Computed values

Compound & Symmetry & System & Theory & Result & lab value \\
\hline
barium tin telluride (Ba$_{2}$SnTe$_{3}$) & Imm2, #44 & - & r2SCAN+rVV10 & mean atomic volume 40.5 Å3/atom & - \\
Sr2CaRuO6 & Fm-3m & - & GGA-PBE & total magnetic moment per atom 0.00 μB per atom & - \\
RbSiH3 & P21/m & - & r²SCAN & total magnetic moment per atom 0.00 μB per atom & - \\
CsNp2Se6 & Immm & - & r²SCAN & density 6.43 g/cm^3; decomposition energy (negative if stable) -62 meV/atom; cohesive energy 4.18 eV atom⁻¹; D(E$_{F}$) 0.40 per eV per atom & - \\
Zr-Tc-Fe compound Zr$_{2}$TcFe & Fm$\bar{3}$m, #225 & - & r²SCAN & E$_{form}$ -0.20 eV atom⁻¹ & - \\
Mg-Bi compound Mg$_{11}$Bi$_{8}$ & P$\bar{3}$m1, #164 & - & r2SCAN+rVV10 & density 5.88 g/cm^3; decomposition energy (negative if stable) 61 meV/atom; cohesive energy 2.36 eV atom⁻¹; D(E$_{F}$) 0.37 per eV per atom & - \\
Co$_{4}$Be$_{2}$SiB & I4/mmm, #139 & - & r²SCAN & density 7.02 g/cm^3; cohesive energy 4.94 eV atom⁻¹; D(E$_{F}$) 0.19 per eV per atom & - \\
europium iridium silicide (Eu$_{2}$Ir$_{2}$Si) & C2/c, #15 & - & r²SCAN & largest site-resolved magnetic moment 6.73 Bohr magnetons; J$_{s}$ 1.53 T; unsigned degree of spin polarisation at E$_{F}$ 55 %; lowest energy among non-FM spin configurations, referenced to FM 8 meV per magnetic atom & - \\
calcium manganese oxide (Ca$_{4}$Mn$_{3}$O$_{7}$) & R3, #146 & - & r2SCAN+U & largest site-resolved magnetic moment 4.28 Bohr magnetons; J$_{s}$ 0.00 T; lowest energy among non-FM spin configurations, referenced to FM -13 meV per magnetic atom & - \\
ordered Ga$_{0.5}$Al$_{1.5}$O$_{3}$ & R3, #146 & - & r²SCAN & E$_{form}$ -2.99 eV atom⁻¹ & - \\
antiperovskite Ca$_{3}$SbN & - & - & r²SCAN & density 3.74 g/cm^3; cohesive energy 4.02 eV atom⁻¹ & - \\
Ra$_{3}$As$_{2}$S$_{8}$ & C2/c, #15 & - & r2SCAN+rVV10 & E$_{form}$ -1.30 eV atom⁻¹ & - \\
calcium iron fluoride (CaFeF$_{5}$) & C2/c, #15 & - & r2SCAN+U & specific capacity Q at full Li insertion 135 mAh/g; V$_{avg}$ for Li intercalation 2.89 V & - \\
lithium iron fluoride (LiFe$_{2}$F$_{6}$) & P321, #150 & - & HSE06 & total magnetic moment per atom 0.63 μB per atom & - \\
La-Au compound La$_{2}$Au & Pnma, #62 & - & r²SCAN & density 8.59 g/cm^3; decomposition energy (negative if stable) -13 meV/atom; cohesive energy 4.39 eV atom⁻¹; D(E$_{F}$) 0.89 per eV per atom & - \\
NaLaHf2O6 & R3 & - & G₀W₀@r2SCAN (with r2SCAN's spin-orbit coupling added) & calculated spin-orbit-corrected G0W0 minimum direct gap 6.47 eV; calculated difference between the direct and fundamental band gaps (G0W0+SOC) 0.03 eV & - \\
iron antimonate & Cmmm, #65 & - & r2SCAN+rVV10 & calculated minimum direct energy gap 1.60 eV & - \\
cubic zinc telluride & - & - & r²SCAN & density 5.60 g/cm^3; decomposition energy (negative if stable) -403 meV/atom & density = 5.7 g/cm³ (zincblende) \\
lutetium oxyhydride & F$\bar{4}$3m, #216 & - & r2SCAN+rVV10 & mean atomic volume 11.2 Å3/atom & - \\
rhombohedral Bi & R-3m & - & GGA-PBE & mean atomic volume 36.9 Å3/atom & volume = 35.38 Å³/atom (diffraction) \\
BaLaNiRuO$_{6}$ & R3, #146 & - & GGA-PBEsol & total magnetic moment per atom 0.00 μB per atom & - \\
Zn$_{2}$(NH$_{2}$)Cl$_{3}$ & C2, #5 & - & HSE06 & calculated minimum direct energy gap 5.25 eV & - \\
LiBeBO3 & P-1 & - & r²SCAN & calculated energy band gap 6.97 eV & - \\
Pd6PtCd2Tl & Cmmm & no spin & r²SCAN & bulk elastic modulus 149 GPa & - \\